When Fe7Co8Al [Pm-3m, cubic] is calculated with r²SCAN, the bulk modulus is 201 GPa. When Y-211 (Y-211) is calculated with r²SCAN, the bulk modulus is 132 GPa. When Ba3SrTe2Se2 [Pm, monoclinic] is calculated with r²SCAN+rVV10, the bulk modulus is 37 GPa. We ran r²SCAN on NaLi5Co8Al10 [P4mm] and found that its bulk modulus is 33 GPa. When NbGaSi [Fdd2, orthorhombic] is calculated with r²SCAN, the bulk modulus is 159 GPa. When Cd6Si2As5Cl5 [C2, monoclinic] is calculated with r²SCAN+rVV10, the bulk modulus is 41 GPa. We ran r²SCAN on Zr4C2O3 [R-3m, rhombohedral] and found that its bulk modulus is 211 GPa. We ran r²SCAN+rVV10 on CaTa2F12 [R-3] and found that its bulk modulus is 19 GPa. When MnN [P63/mmc] is calculated with r²SCAN, the bulk modulus is 186 GPa. Experimentally, MnN (I4/mmm) has a bulk modulus of 173 GPa (powder, X-ray diffraction in a diamond anvil cell). We ran r²SCAN on KPtSi [P63/mmc] and found that its bulk modulus is 56 GPa. We ran r²SCAN on Mg4VO5 [R-3m, rhombohedral] and found that its bulk modulus is 171 GPa. When Ni2ZnGe3 [C222_1, orthorhombic] is calculated with r²SCAN, the bulk modulus is 131 GPa. We ran r²SCAN+U on Ba2Nd2Fe4O11 [Cmmm] and found that its bulk modulus is 159 GPa. When GaAlSiS4 [I-4] is calculated with r²SCAN, the bulk modulus is 29 GPa. When Sr3Si2C12 [P-6m2, hexagonal] is calculated with r²SCAN, the bulk modulus is 122 GPa. When RbTaNb2O8 [C2/c, monoclinic] is calculated with r²SCAN+rVV10, the bulk modulus is 79 GPa.